Calculated properties

When ordered Ge$_{0.5}$Si$_{0.5}$O$_{2}$ in Cmmm is calculated with PBEsol+U, the volume is 8.6 Å³ per atom.
We ran r2SCAN+rVV10 on ordered W$_{0.5}$Mo$_{0.5}$SSe in P3m1 (under biaxial strain of -2% in the (0001) plane) (remark: without LO-TO splitting) and found that its highest-frequency Γ mode without LO–TO splitting is 451 cm-1.
We ran DFT-PBEsol on MnNi$_{2}$TiO$_{6}$ in R3 and found that its a is 4.905 Å, its cell parameter along the c axis is 13.51 Å, its ρ is 5.595 g/cm3 and its mean nearest-neighbour (NN) spacing is 1.888 Å.
When Mo4S7Se in P3m1 (-1.5% biaxial strain in the (0001) plane, other dimensions held) is calculated with MACE-MPA-0+D3(BJ) (machine-learned potential), the elastic strain energy is 9.536 meV/atom and the mean in-plane normal stress in the tension-positive convention is -5.894 GPa.
We ran DFT-PBEsol on bct C in I4/mmm and found that its θ$_{D}$^el is 2021 K. As measured, C (diamond, Fd-3m) has a Debye temperature of 2200 K (approximate).
When ZrSi$_{3}$C$_{4}$ in P3m1 is calculated with GFN1-xTB (tight binding), the calculated band-gap energy is 0.97 eV.
We ran DFT-PBEsol on ordered Zn$_{1.5}$Cd$_{0.5}$SnO$_{4}$ in Pm (-3.6% strain along [001], no Poisson relaxation) (remark: doubtful) and found that its reciprocal of the direction-averaged inverse hole effective mass is 1.543 m_e and its elastic strain energy is 8.861 meV/atom.
When pyrochlore Gd$_{2}$Mo$_{2}$O$_{7}$ is calculated with DFT-PBEsol, the a is 10.29 Å, the ρ is 7.539 g/cm3, the mean nearest-neighbour (NN) spacing is 2.076 Å, the minimum first-shell distance around Mo is 2.019 Å and the maximum first-shell bond length around molybdenum is 2.019 Å. In experiments on Gd2Mo2O7 (Fd-3m), a = 10.366 Å (cubic pyrochlore, powder, 300 K, X-ray diffraction).
We ran GFN1-xTB (tight binding) on NbWS$_{4}$ in P-6m2 (under biaxial strain of +1% in the (0001) plane) and found that its density of states N(E) averaged over approximately E$_{F}$ ± 0.2 eV is 0.762 states/eV per atom, its elastic strain energy is 2.156 meV/atom and its mean in-plane normal stress in the tension-positive convention is 1.826 GPa.
We ran PET-OMat-S (machine-learned potential) on IrPtSi$_{2}$ in P2$_{1}$/m (under biaxial strain of -2.4% in the (001) plane) and found that its volume is 14.6 Å³ per atom.
We ran DFT-PBEsol on Mg$_{6}$S$_{3}$Se$_{2}$Te in Cm and found that its average electron effective mass is 0.22 m_e.
We ran MEAM (force field) on FePd in R-3m (-2% biaxial strain in the (10-10) plane) and found that its volume is 13.4 Å³ per atom.
We ran rev-vdW-DF2 on Ge$_{2}$Sb$_{2}$O$_{5}$ in P-3m1 and found that its density of states N(E) averaged over approximately E$_{F}$ ± 0.2 eV is 0.092 states/eV per atom.
When BaNdV2O5 in P4/mmm is calculated with r2SCAN+rVV10 (remark: doubtful), the net spin moment is 0.71 μB per atom.
We ran DFT-PBE on Pb2ZrTiO6 in R3m (-1% biaxial strain in the (0001) plane) and found that its volume is 13.7 Å³ per atom.
When WTiC in Pna2$_{1}$ is calculated with DFT-PBE, the volume is 12.6 Å³ per atom.
We ran DFT-PBEsol on Cs$_{4}$N$_{3}$Cl$_{3}$ in Cm and found that its formation enthalpy is -0.92 eV/atom.
We ran PW91 on LaAgO2 in P-6m2 (-4.5% biaxial strain in the (0001) plane) and found that its DOS at the Fermi level is 0.018 states/eV per atom.
When LaH$_{2}$F in P6/mmm is calculated with WC, the Voigt–Reuss–Hill shear modulus is 18.59 GPa, the Young's modulus (Voigt–Reuss–Hill average) is 50.35 GPa, the second-order elastic constant C$_{11}$ is 105.2 GPa, the second-order elastic constant C$_{12}$ is 28.26 GPa and the second-order elastic constant C$_{13}$ is 7.94 GPa.
When AuBiSe$_{2}$ in P3m1 is calculated with DFT-PBEsol, the volume is 28.7 Å³ per atom.
When ordered Si$_{0.5}$Ge$_{0.125}$Sn$_{0.375}$ in Cm is calculated with PET-OMat-S (machine-learned potential), the volume is 26.2 Å³ per atom.
When TiWCo$_{4}$ in F-43m is calculated with DFT (r2SCAN), the density of states N(E) averaged over approximately E$_{F}$ ± 0.2 eV is 0.816 states/eV per atom, the spin polarization ratio near the Fermi energy is -11.33 % and the maximum local spin moment is 1.708 μB.
We ran DFT-PBEsol on WMoN2 in P63/mmc (+2% uniaxial strain along [1-100]) and found that its volume is 10.0 Å³ per atom.
We ran MACE-MPA-0 (machine-learned potential) on CTi$_{3}$O$_{8}$ in R3m and found that its volume is 20.1 Å³ per atom.